Calculations on a neutral missing bromine atom in PbFCl-type bismuth oxybromide (calculated in a cell of 24 atoms) with HSEsol yield a calculated widest gap near the Fermi level of 2.583 eV and a calculated gap between filled and empty levels of 0.000 eV. Experiment gives undoped BiOBr (matlockite (PbFCl type), P4/nmm) a band gap of 2.8 eV (approximate).
With r²SCAN, we obtain for an antimony atom occupying a tellurium lattice site in rubidium hexachlorotellurate (Rb2TeCl6) (I4/m) (on 1 of 4 sublattice sites) a calculated widest gap near the Fermi level of 1.601 eV and a calculated gap between filled and empty levels of 0.393 eV. As measured, undoped Rb2TeCl6 (Fm-3m) has an optical gap of 2.38 eV (300 K, diffuse reflectance).
With M08-HX, we obtain for a neutral Ga-on-In antisite in InGaAs2 (P-4m2) (32-atom cell) a calculated widest gap near the Fermi level of 3.154 eV and a calculated gap between filled and empty levels of 3.154 eV. In experiments on undoped Ga0.5In0.5As (alloy, F-43m), the band gap is 0.81 eV.
With evGW0@r²SCAN, we obtain for a neutral missing silicon atom in Na2MnSiSe4 (P-4) (calculated in a cell of 32 atoms) a calculated widest gap near the Fermi level of 1.908 eV.
With HSE06, we obtain for Li2YBiTe4 (P2/m) a calculated widest gap near the Fermi level of 1.808 eV and a calculated gap between filled and empty levels of 1.808 eV.
Calculations on a phosphorus atom occupying a sulfur lattice site in strontium disulfide (SrS2) (C2/c) (on 1 of 16 sublattice sites) with r²SCAN yield a calculated widest gap near the Fermi level of 0.570 eV and a calculated gap between filled and empty levels of 0.454 eV. In the lab, SrS2 (C2/c) shows a band gap of 2.47 eV (nanostructure, diffuse reflectance).
With HSE06, we obtain for an oxygen atom occupying a fluorine lattice site in Cs2CaMnF6 (Fm-3m) (on 1 of 18 sublattice sites) a calculated widest gap near the Fermi level of 3.559 eV, a calculated gap between filled and empty levels of 3.559 eV, a net spin moment of the cell of 14 μB and a largest spin moment on one atom of 4.489 μB.
With r²SCAN, we obtain for a tantalum atom occupying a niobium lattice site (site 2 of 2) in aluminum niobate (AlNbO4) (P2) (with 16.7% tantalum) a calculated widest gap near the Fermi level of 3.791 eV and a calculated gap between filled and empty levels of 3.791 eV.
With B1WC, we obtain for neutral indium on the scandium site in Sc2InAl3N6 (P-3m1) (calculated in a cell of 48 atoms) a calculated widest gap near the Fermi level of 2.560 eV and a calculated gap between filled and empty levels of 2.560 eV.
Calculations on Ba3Zn2P4 (C2/m) with HSE06 yield a calculated widest gap near the Fermi level of 0.223 eV and a calculated gap between filled and empty levels of 0.223 eV.
Calculations on AgSAsO (P2_1) with HSE06 yield a calculated widest gap near the Fermi level of 2.825 eV and a calculated gap between filled and empty levels of 2.825 eV.
With DD-r²SCANH, we obtain for a tungsten atom occupying an antimony lattice site in Sb2Se2Te (R-3m) (on 1 of 14 sublattice sites) a calculated widest gap near the Fermi level of 0.372 eV, a calculated gap between filled and empty levels of 0.372 eV, a net spin moment of the cell of 3 μB and a largest spin moment on one atom of 1.859 μB.
With r²SCAN+rVV10, we obtain for Sn substituting for Ga in CuGaBr4 (I-4) (20% Sn) (remark: doubtful: it relaxed to a cell whose proportions differ from the given one's by over 8%) a calculated widest gap near the Fermi level of 1.526 eV and a calculated gap between filled and empty levels of 0.301 eV.
Calculations on InGaBAs3 (Imm2) with r²SCAN0 yield a calculated widest gap near the Fermi level of 1.574 eV and a calculated gap between filled and empty levels of 1.574 eV.
Calculations on a selenium atom occupying a chlorine lattice site (site 5 of 6) in Li2AgMnCl6 (P1) (with 16.7% selenium) with HSE06 (remark: doubtful) yield a calculated widest gap near the Fermi level of 1.773 eV, a calculated gap between filled and empty levels of 1.242 eV, a net spin moment of the cell of 3 μB and a largest spin moment on one atom of 4.134 μB.
Calculations on wolframite-type magnesium molybdate with HSE12 yield a calculated widest gap near the Fermi level of 4.596 eV and a calculated gap between filled and empty levels of 4.596 eV. When MgMoO4 (C2/m) is measured, the band gap is 4.97 eV (single crystal, optical absorption edge).